Calculated properties

Compound & Symmetry & System & Functional & Remark & Mean atomic volume [A^3/atom] & experiment \\
\hline
alpha-tungsten carbide & - & +3% (11-20) biaxial strain & GGA-PBEsol & - & 10.7 & unstrained WC (P-6m2): volume = 10.32 Å³/atom (diffraction) \\
BaPtZn intermetallic & Cmcm, orthorhombic & - & r2SCAN meta-GGA & - & 26.0 & - \\
sodium copper zirconium sulfide (Na2Cu2ZrS4) & C2/m, monoclinic & - & HSE06 hybrid DFT & - & 18.7 & - \\
ZrPtSn & F-43m & - & r2SCAN meta-GGA & - & 21.6 & - \\
RbCaSbI6 & P312 & +1.5% biaxial strain in the (0001) plane & DFT-LDA & doubtful: it relaxed to a cell whose proportions differ from the given one's by over 8% & 43.3 & - \\
strontium aluminum zinc silicide (SrAlZn2Si2) & P-3m1, trigonal & - & GGA-PBEsol & - & 18.6 & - \\
ScZn2In intermetallic & P4/mmm, tetragonal & - & GGA-PBEsol & - & 17.8 & - \\
monoclinic nickel diphosphide & - & - & GGA-PBEsol & - & 14.2 & volume = 14.59 Å³/atom (diffraction) \\
WMo5 intermetallic & P-3m1, trigonal & - & EAM (force field) & - & 15.7 & - \\
Ti3VC2N2 & P4mm, tetragonal & - & GFN1-xTB (tight binding) & - & 8.9 & - \\
SrGaAlSe4 & P4/nbm & - & Hartree-Fock & - & 30.3 & - \\
Rb2CdFCl3 & Immm, orthorhombic & - & DFT-LDA & - & 25.2 & - \\
MnIrPtAl & F-43m & - & HSE06 hybrid DFT & - & 14.2 & - \\
In2SiS & I-42d, tetragonal & - & DFT-LDA & - & 26.1 & - \\
palladium boride (Pd3B) & P6322, hexagonal & - & OFR2 & - & 13.1 & Pd3B (Pnma): volume = 12.49 Å³/atom (diffraction) \\
ScRhPdCd intermetallic & F-43m, cubic & - & HSE06 hybrid DFT & - & 16.7 & - \\